Computed values

Calculations on CaZnSi (P63/mmc) with MS-PBEl yield a volume of 21.5 Å³/atom.
Calculations on Ga3PAsSb (P3m1) with PET-MAD-S 1.6 (machine-learned potential) yield a volume of 23.9 Å³/atom.
With r2SCAN+D3(BJ), we obtain for Cs1 K1 P1 Rb1 (F4̄3m, #216) a volume of 34.4 Å³/atom.
Calculations on Hg1 Mg3 S2 Te2 (Cm, #8) with HSE06 yield a volume of 28.3 Å³/atom.
Calculations on At1 Ba2 O6 Rb1 (R3̄, #148) with LDA yield a volume of 17.4 Å³/atom.
With HSE06, we obtain for Au3 Mg1 Ti2 (P4/mmm, #123) a volume of 17.2 Å³/atom.
With PET-OMAD-S (machine-learned potential), we obtain for CaYIrRh3 (R3m) a volume of 17.2 Å³/atom.
Calculations on Au1 O2 Rb1 (Cmcm, #63) with SevenNet-l3i5 (machine-learned potential) yield a volume of 22.8 Å³/atom. Measurements on Au1 O2 Rb1 (Cmcm) find a volume of 20.89 Å³/atom (diffraction).
Calculations on Au2 Ca1 Ga2 Sc1 (P3̄m1, #164) with vdW-DF3-opt1 yield a volume of 19.6 Å³/atom.
With optB88-vdW, we obtain for Bi1 Br1 Sr4 Te2 (I4/mmm, #139) a volume of 37.0 Å³/atom.
Calculations on Ba4 O8 Sn1 Zr1 (Cmmm, #65) with LDA yield a volume of 16.1 Å³/atom.
With r²SCAN, we obtain for Ca1 Cu2 S4 Si1 (I4̄2m, #121) a volume of 19.6 Å³/atom.
With PBEsol, we obtain for Ag1 La1 O2 (P6₃/mmc, #194) a volume of 15.5 Å³/atom.
Calculations on Ba2 Fe1 In1 O6 (Fm3̄m, #225) with PBEsol (remark: not the ground state) yield a volume of 12.9 Å³/atom.
With PBEsol, we obtain for Ga1 Ir2 Sn1 Sr2 (P4mm, #99) a volume of 24.0 Å³/atom.
Calculations on gamma''-NbNi₃ (+2% [001] uniaxial strain) with r2SCAN+rVV10 yield a volume of 12.0 Å³/atom. In experiments on unstrained NbNi3 (I4/mmm), the volume is 12.14 Å³/atom (diffraction).